Simulation summary

ordered PdTe0.5Se1.5 in No. 4, biaxially strained by +2.4% in the (010) plane
functional: DFT-PBE
computed E_gap: 0.0 eV

FePt2 in No. 139, fixed FeNi2 cell
functional: DFT-PBEsol
net spin moment: 0.8 μB/atom

SnHfO3 in I4/m, on the lattice of GeHfO3
functional: DFT-PBEsol
mean nearest-neighbour (NN) spacing: 1.985 angstrom
average distance from the Sn site to its first coordination shell: 2.105 angstrom

cubic BaF2 in Fm-3m
functional: DFT-PBE
volume: 21 Å3/atom
experimental value: volume = 19.86 Å³/atom (diffraction)

Mo2SSe3 in P-6m2
functional: GFN1-xTB (tight binding)
remark: doubtful: it relaxed to a cell whose proportions differ from the given one's by over 8%
total energy with respect to the P3m1-ordered phase: 2.369 meV atom⁻¹

AuCdP3 in No. 12
functional: DFT-PBEsol
lattice parameter along the a axis: 6.272 angstrom
b lattice parameter: 14.76 angstrom
unit-cell edge length c: 4.846 angstrom
crystallographic density D_x: 6.749 g/cm3
mean nearest-neighbour (NN) spacing: 2.327 angstrom
cell angle beta (conventional cell): 118.0 °

magnesium germanium nitride in No. 156, +0.8% [0001] uniaxial strain
functional: PBE+D3
energy relative to the unstrained structure: 0.583 meV atom⁻¹
axial stress under uniaxial loading (tensile positive): 2.067 GPa

Cd3MgS2Se2 in No. 38, biaxially strained by -1.2% in the (010) plane
functional: DFT-PBEsol
lattice parameter along the a axis: 4.136 angstrom
b lattice parameter: 8.456 angstrom
unit-cell edge length c: 11.64 angstrom
crystallographic density D_x: 4.760 g/cm3
mean nearest-neighbour (NN) spacing: 2.513 angstrom
minimum first-shell distance around Se: 2.555 angstrom

4H-germanium, (0001) biaxial strain, ε_∥ = +2.25%, ε_⊥ = 0
functional: DFT (LDA)
energy relative to the unstrained structure: 11.78 meV atom⁻¹
avg. in-plane stress (+ = tension): 3.504 GPa

silicon-II
functional: LAK
volume: 15 Å3/atom
experimental value: Si (Fd-3m): volume = 20.02 Å³/atom (298 K, diffraction)

Mo2N3W in No. 164
functional: DFT-r2SCAN
lattice parameter along the a axis: 2.849 angstrom
unit-cell edge length c: 17.16 angstrom
crystallographic density D_x: 11.51 g/cm3
mean nearest-neighbour (NN) spacing: 2.172 angstrom
minimum first-shell distance around W: 2.169 angstrom
longest W–X distance (X = first-shell neighbor): 2.175 angstrom

RbCrW2O8 in P-3m1
functional: PBE+U
net spin moment: 0.2 μB/atom

stannite-type Cu2FeGeS4, -0.8% [001] uniaxial strain
functional: DFT-PBE
remark: not the ground state
lattice parameter along the a axis: 5.348 angstrom
unit-cell edge length c: 10.48 angstrom
crystallographic density D_x: 4.251 g/cm3
mean nearest-neighbour (NN) spacing: 2.298 angstrom
minimum first-shell distance around Fe: 2.301 angstrom
longest Fe–X distance (X = first-shell neighbor): 2.301 angstrom
experimental value: unstrained Cu2FeGeS4 (briartite, stannite type, I-42m): a = 5.325, c = 10.53 Å; unstrained Cu2FeGeS4 (tetragonal, I-42m): density = 4.25 g/cm³ (experimental density)

theta-Al2O3 in C2/m
functional: DFT-PBEsol
reciprocal of the direction-averaged inverse hole effective mass: 4.048 m0

Au3CsO2 in No. 164, biaxially strained by -0.75% in the (10-10) plane
functional: vdW-DF-cx
remark: doubtful: it relaxed to a cell whose proportions differ from the given one's by over 8%
volume: 22 Å3/atom

ordered Hf0.25Zr0.75O2 in No. 71
functional: MACE-MPA-0 (machine-learned potential)
softest optical mode frequency at q = 0 (negative if unstable): 65.69 cm-1

BiCsO2 in No. 15
functional: DFT-HSE06
computed E_gap: 3.4 eV

yttrium nitride in No. 194, NiAs-type starting geometry
functional: r²SCAN+rVV10
volume: 15 Å3/atom
experimental value: YN (Fm-3m): volume = 14.65 Å³/atom (diffraction)

Hg4MgSe3Te2 in No. 160
functional: DFT-PBEsol
computed E_gap: 0.0 eV

K2NbO6Ta in No. 123, under uniaxial strain of +2.4% in the [001] direction, other dimensions fixed
functional: PET-OMat-S (machine-learned potential)
remark: without LO-TO splitting
ω_max(Γ): 697 cm-1

MnO10V4 in No. 12
functional: PBE+U
E_form: -2.3 eV atom⁻¹

TlCl in Pm-3m
functional: B3PW91
computed direct gap E_g,dir: 3.289 eV
experimental value: smallest direct gap = 3.41 eV (CsCl structure, 4.2 K, X6+ to X6-)

GeLi8O8Si in No. 38, -0.8% [010] uniaxial strain
functional: PET-OMAD-S (machine-learned potential)
volume: 9 Å3/atom

AsAu2O8P in No. 5, (001) biaxial strain, ε_∥ = +1.5%, ε_⊥ = 0
functional: HSE06@PBE
computed E_gap: 3.4 eV